Calculated properties

Task: estimate the HSEsol result for TeMoO6 (space group P21/m) (on the lattice of WMoO6).
Answer: calculated band gap 0.00 eV

Task: estimate the PBE result for 2H-tungsten diselenide (space group P6₃/mmc, No. 194) (ε_biax = +1.5% in the (0001) plane, all other strains zero).
Answer: calculated band gap 0.98 eV
Experimentally, unstrained WSe2 (P63/mmc) has a band gap of 1.22 eV (indirect).

Task: estimate the HSE06@PBE result for zirconium disulfide (space group Fd3̄m, No. 227).
Answer: calculated band gap 1.32 eV
Experiment gives ZrS2 (phase not stated) a band gap of 1.7 eV (bulk).

Q: What does PBEsol give for GaBP₂ (space group P4̄m2, No. 115) (keeping the InBP₂ lattice) (remark: doubtful: the gap is so narrow that the bands may be crossed or inverted)?
A: The calculated band gap is 0.11 eV.

Task: estimate the PBE result for lithium cobalt phosphate (space group Pnma, No. 62) (uniaxially strained by +3% along [010]) (remark: doubtful).
Answer: calculated band gap 0.36 eV
When unstrained LiCoPO4 (Pnma) is measured, the optical gap is 4.6 eV (powder, main absorption edge in diffuse reflectance).

Task: estimate the HSE06 result for hexagonal delafossite ScCuO₂ (ε_biax = +1.6% in the (0001) plane, all other strains zero) (remark: doubtful: the step to a band edge, which was taken from another method's bands, may not hold here).
Answer: calculated band gap 3.81 eV
Experiment gives unstrained ScCuO2 (phase not stated) a band gap of 3.5 eV.

Task: estimate the PBE0+D3(BJ) result for the barium zirconium titanium oxide Ba₂ZrTiO₆ (space group Fm3̄m, No. 225) (uniaxially strained by +1% along [110]).
Answer: calculated band gap 4.61 eV
In experiments on unstrained Ba2ZrTiO6 (alloy, Pm-3m), the band gap is 3.3 eV (diffuse reflectance).

Task: estimate the r2SCAN result for Sn5Si7 (space group Cm) (-1% biaxial strain in the (001) plane).
Answer: calculated band gap 0.00 eV

Task: estimate the PBE result for the nickel tin antimonide Ni₃Sn₂Sb₂ (space group C2/m, No. 12) (ε_biax = +2% in the (001) plane, all other strains zero).
Answer: calculated band gap 0.00 eV

Task: estimate the PBE result for Na₆Cl₅I (space group Cmmm, No. 65) (ε_biax = +1.5% in the (001) plane, all other strains zero).
Answer: calculated band gap 4.63 eV

Q: What does PBEsol give for a sheet of TaS2 (+0.75% biaxial strain in its plane)?
A: The calculated band gap is 0.00 eV.

Task: estimate the HSE06@PBE result for Sb₂Se₂Te (space group R3̄m, No. 166) ((0001) plane strained biaxially by +1%).
Answer: calculated band gap 0.43 eV

Q: What does WC give for the sodium lithium sulfide Na₅LiS₆ (space group Amm2, No. 38)?
A: The calculated band gap is 0.66 eV.

Task: estimate the r2SCAN result for orthorhombic cobalt diantimonide.
Answer: calculated band gap 0.00 eV
In experiments on CoSb2 (P21/c), the band gap is 0.17 eV (thermal gap).

Task: estimate the PBE0@PBE result for B3As2Sb (space group Cm).
Answer: calculated band gap 2.10 eV

Q: What does r2SCAN+rVV10 give for the ruthenium platinum nickel germanide Ru₂PtNiGe₄ (space group Pm, No. 6) ((001) plane strained biaxially by -0.8%)?
A: The calculated band gap is 0.00 eV.

Task: estimate the HSE06 result for zinc germanium nitride (space group P3m1, No. 156) ((0001) plane strained biaxially by +1.5%).
Answer: calculated band gap 0.37 eV
When unstrained ZnGeN2 (beta-NaFeO2-type orthorhombic, Pna21) is measured, the band gap is 3.4 eV (powder, UV-vis diffuse reflectance).

Q: What does GLLB-SC give for HfSi₂O₆ (space group C222, No. 21)?
A: The calculated band gap is 9.22 eV.

Q: What does PBE give for an isolated sheet of vanadium diselenide (uniaxial strain of -0.5% parallel to the shortest primitive vector) (remark: not the ground state)?
A: The calculated band gap is 0.00 eV.

Q: What does HSEsol give for Tl₂FBr (space group P4/mmm, No. 123)?
A: The calculated band gap is 1.93 eV.

Task: estimate the mBJ result for ordered RuGe₀.₅Si₀.₅ (space group P2₁, No. 4) (uniaxially strained by +1.6% along [010]) (remark: doubtful: the gap is so narrow that the bands may be crossed or inverted).
Answer: calculated band gap 0.11 eV
Measurements on unstrained RuGe0.5Si0.5 (alloy, P213) find a band gap of 0.2 eV (electrical transport).

Q: What does r2SCAN+rVV10 give for CdGeSe₂ (space group P4mm, No. 99)?
A: The calculated band gap is 0.00 eV.

Q: What does LDA give for CoNiGeSi (space group Pm) (+2% biaxial strain in the (001) plane)?
A: The calculated band gap is 0.00 eV.

Q: What does PBE give for the hafnium tin oxide HfSnO₄ (space group Cmmm, No. 65)?
A: The calculated band gap is 2.15 eV.